Calculated properties

Crystal; Symmetry; System; Method; Remark; Result; observed
monoclinic K2CAs2; C2/m, No. 12; -; LAK; -; conduction-band effective mass 1.16 m_e; -
Ruddlesden-Popper Sr2SnO4; I4/mmm; at 6 GPa; r²SCAN; -; calculated energy band gap 3.94 eV; Sr2SnO4 (Cmce) at ambient pressure: optical gap 4.6 eV (roughly, at an unstated temperature, by optical absorption)
tetragonal YbFCl; P4/nmm, No. 129; under 12 GPa; TASK; 4f levels left out; calculated lowest direct bandgap 7.241 eV; -
orthorhombic Sn7Cu4Co; Cmm2, No. 35; -; GGA-PBEsol; -; heat of formation 0.07 eV per atom; -
orthorhombic Pd2Mo2GeSi; Pmc2_1, No. 26; -; r²SCAN; -; heat of formation -0.24 eV per atom; -
monoclinic Ni2PdHfSi4; Pm, No. 6; uniaxial strain ε = -1.2% along [001]; PET-OMat-S (machine-learned potential); -; mean atomic volume 13.9 Å3/atom; -
trigonal Ga2ZnGeO6; P-3m1, No. 164; -; BEEF-vdW; -; mean atomic volume 12.1 Å3/atom; -
Tl3SeO4F; I4/mcm; +2.4% uniaxial strain along [001]; HSE06@PBE; -; calculated lowest direct bandgap 3.965 eV; -
Nb2NiBi; P21/m; -0.5% biaxial strain in the (010) plane; HSEsol+SOC; -; calculated energy band gap 0.00 eV; -
tetragonal AlCuCoRu; P4mm, No. 99; shear strain of +4.5% between the [001] and [110] directions; LDA; -; "electronic DOS in a window of about ±0.2 eV centered on the Fermi energy 1.245 states/eV per atom; average Fermi velocity 2.482 10⁵ m/s; spin polarisation near the Fermi level -35.74 %; largest atomic spin magnetic moment 1.003 μB"; -
Pd2Pt7AuAg; Cm; +1% biaxial strain in the (010) plane; r²SCAN; -; "unit-cell edge length a 14.55 angstrom; b-axis lattice constant 3.851 angstrom; lattice parameter c 6.337 angstrom; density 18.18 g/cm^3; average nearest-neighbor distance 2.753 angstrom; distance from platinum to the closest atom in its first coordination shell 2.729 angstrom"; -
Ti4S2Te3Se3; Pm; on the lattice of W4S2Te3Se3; HSE; -; electronic DOS in a window of about ±0.4 eV centered on the Fermi energy 0.394 states/eV per atom; -
tetragonal Ga5PtU; P4/mmm, No. 123; -; SevenNet-l3i5 (machine-learned potential); -; heat of formation -0.45 eV per atom; -
monoclinic NbCrSr2O6; C2/m, No. 12; spin-polarized, FM; GGA-PBEsol; -; "Hill shear modulus 59.37 GPa; Young's modulus (Voigt–Reuss–Hill average) 160.5 GPa; largest atomic spin magnetic moment 2.604 μB; ν_VRH 0.351; longitudinal sound speed in the polycrystalline material 6.714 km s⁻¹; transverse sound velocity v_t of the polycrystalline aggregate 3.215 km s⁻¹"; -
orthorhombic Ga2Au2Sr; Fddd, No. 70; -; r²SCAN; -; electronic DOS in a window of about ±0.2 eV centered on the Fermi energy 0.452 states/eV per atom; -
AsF3; Ama2; -; HLE17; -; "strong-absorption edge at α = 10 × 10⁴ cm⁻¹ 6.624 eV; R(589 nm) 3.789 %; index of refraction at 589 nm 1.483; extinction coefficient κ (λ = 589 nm) 0.000; index of refraction at 193 nm 2.004; extinction coefficient κ (λ = 193 nm) 0.005"; -